Computed values

TaNb2Si2C5 (space group P3m1, #156)
functional: GGA-PBEsol
remark: without LO-TO splitting
highest zone-center phonon frequency: 792 cm⁻¹

Hf4InSnN2 (space group P-6m2, #187)
functional: r²SCAN
volume: 17 Å³ per atom

AuSn2 (space group I4/mcm, #140)
functional: DFT-LDA
volume: 23 Å³ per atom
experiment: AuSn2 (Pbca): volume 23.72 Å³/atom (diffraction)

Hg3PbS3Te (space group Pmn21, #31)
functional: HSEsol
volume: 27 Å³ per atom